Calculated properties

- Na2H2SbCl [No. 6], at 3 GPa: DFT (PBE) V/N 18.8 Å³ per atom
- SnCSi2O8 [No. 47]: MACE-MPA-0 (machine-learned potential) E_form -1.40 eV atom⁻¹
- NiPtTi2Ge2 [No. 115]: r²SCAN+rVV10 CBM effective mass 0.93 m_e
- ordered TiSi0.5Ge0.5 [No. 47], +0.75% biaxial strain in the (001) plane: DFT (PBEsol) mean density of states in a window of roughly ±0.2 eV centred on E_F 0.572 states/eV per atom, average in-plane stress (tensile positive) 1.817 GPa
- cassiterite (SnO2): DFT (PBE) frequency of the lowest Γ-point optical mode (negative values denote imaginary frequencies) 110.4 cm-1
- BiCl3, nanosheet, +2.4% biaxial strain in its plane: DFT (PBEsol) valence band maximum below the vacuum level 7.71 eV
- NiTiLa2O6 [No. 123]: DFT (PBEsol) mass per unit volume 6.923 g/cm^3, mean nearest-neighbour distance 2.063 Å, unit-cell edge length a 3.871 Å, unit-cell parameter c 7.688 Å, average distance from the Ni site to its 6 nearest neighbors 1.936 Å
- In6P3As2Sb [No. 115]: PET-OMAD-S (machine-learned potential) shear modulus (VRH average) 25.32 GPa, Hill-averaged Young's modulus 65.85 GPa, C11 93.71 GPa, C12 26.62 GPa, C13 44.15 GPa, C33 78.07 GPa
- WN2 [No. 194]: DFT (r2SCAN) bulk modulus 387 GPa
- ordered Hg0.5Zn0.5Te [No. 160]: Stillinger-Weber (force field) bulk modulus 48 GPa
- Ge3N4 [P31c], +1% biaxial strain in the (10-10) plane: DFT (PBEsol) E(ε) − E(0) 2.553 meV per atom, average in-plane stress (tensile positive) 3.239 GPa
- ordered Sn0.1Ge0.9 [No. 44], at 4 GPa: DFT (PBEsol) (remark: doubtful: the gap is so narrow that the bands may be crossed or inverted) computed band-gap energy 0.06 eV; vs expt.: Sn0.1Ge0.9 (alloy, Fd-3m): smallest direct gap = 0.53 eV (film, 59 nm, 82 K, photovoltage spectroscopy)